| formula | symmetry | system | method | remark | formation energy from the elements [eV/atom] | lab value |
|---|---|---|---|---|---|---|
| NbHfSe2Te2 | P3m1, #156 | - | BEEF-vdW | - | -0.79 | - |
| SrRuS3 | Pnma | - | DFT-r2SCAN | doubtful | -1.04 | - |
| intermetallic Hf5Ga3 | P4/mmm, #123 | - | PET-OMat-S (machine-learned potential) | doubtful: it relaxed to a cell whose proportions differ from the given one's by over 8% | -0.31 | Hf5Ga3 (P63/mcm): formation enthalpy -360 kJ/mol (give or take 0.022, by direct synthesis calorimetry) |
| FeV2S4 | C2/m | - | RPA@PBEsol | doubtful: it includes the strain energy of another functional's geometry | -0.96 | - |
| Zr3SnSi (zirconium tin silicide) | Cmmm, #65 | - | TM | - | -0.83 | - |
| VIrCoGe (vanadium iridium cobalt germanide) | P4mm, #99 | - | DFT-PBEsol | - | -0.17 | - |
| GaZnNO | Pca21, #29 | - | vdW-DF-cx | doubtful: it includes the strain energy of another functional's geometry | -1.25 | - |
| CaCu2Zn3O6 (calcium copper zinc oxide) | P31m, #157 | - | MACE-MPA-0 (machine-learned potential) | - | -1.44 | - |
| intermetallic TaNb5W4Mo2 | I4mm, #107 | - | DFT-r2SCAN | - | -0.09 | - |
| InGa2AlP4 (indium gallium aluminum phosphide) | P-42m, #111 | - | DFT-PBEsol | - | -0.38 | - |
| TaMoFe4 | P-3m1 | - | DFT-r2SCAN | doubtful: it includes the strain energy of another functional's geometry | 0.12 | - |
| ZnMoCl6 | R-3 | - | DFT-PBEsol | - | -0.92 | - |
| Zr4IrRhCo2 | Amm2 | - | BEEF-vdW | doubtful: it includes the strain energy of another functional's geometry | -0.55 | - |
| SrAu2GeS2Se2 | P21212 | P21212 order with 46% unlike pairs | DFT-HSE06 | - | -0.77 | - |
| HgCl2 (mercury chloride) | Fm-3m, #225 | - | r2SCAN+D4 | doubtful: it includes the strain energy of another functional's geometry | -0.56 | HgCl2 (Pnma): formation enthalpy -53.4 kcal/mol (291 K) |
| BeCd5SSe5 | P3m1, #156 | - | DFT-r2SCAN | - | -0.70 | - |
| ScCrB4 (scandium chromium boride) | Cmmm, #65 | - | RPA@r2SCAN | - | -0.70 | - |
| CsNaO2 | C2/c | - | LAK | doubtful: it includes the strain energy of another functional's geometry | -1.18 | - |
| FeHfBC | P4/nmm, #129 | - | MACE-MPA-0 (machine-learned potential) | not the ground state | -0.57 | - |
| intermetallic PdAuAl2 | P-3m1, #164 | - | r2SCAN+rVV10 | doubtful: it includes the strain energy of another functional's geometry | -0.48 | - |
| HgZnSeTe | Pmm2, #25 | - | DFT-PBEsol | - | -0.32 | - |
| intermetallic CuNiAl12 | R-3, #148 | - | MACE-MPA-0 (machine-learned potential) | - | -0.05 | - |
| NbSn2S6 (niobium tin sulfide) | R-3, #148 | - | MS-B86bl | doubtful: it includes the strain energy of another functional's geometry | -0.45 | - |
| BiTaS4 | P2/m | - | HSE06+D3(BJ) | - | -0.80 | - |
| Ga2Nb4GeC | P-3m1, #164 | - | DFT-PBEsol | - | -0.38 | - |
| Sn2Ge3Si3 | Amm2, #38 | - | WC | doubtful: it includes the strain energy of another functional's geometry | 0.10 | - |
| MoSi3C4 | Fmm2, #42 | Amm2 order | vdW-DF2 | doubtful: it includes the strain energy of another functional's geometry | 0.18 | - |
| FeV2TeS5 | Cm | - | DFT-r2SCAN | doubtful: it includes the strain energy of another functional's geometry | -0.65 | - |
| Sr2HfBiO6 (strontium hafnium bismuth oxide) | P21/c, #14 | - | SCAN | doubtful: it includes the strain energy of another functional's geometry | -2.81 | - |
| intermetallic RuAg6Pd2 | Immm, #71 | - | GAM | doubtful: it includes the strain energy of another functional's geometry | 0.20 | - |
| intermetallic CaCu2Sn2 | P4/nmm, #129 | - | DFT-HSE06 | doubtful: it includes the strain energy of another functional's geometry | -0.31 | - |
| intermetallic AuMg5Ga4 | R-3m, #166 | - | PET-MAD-S 1.6 (machine-learned potential) | - | -0.15 | - |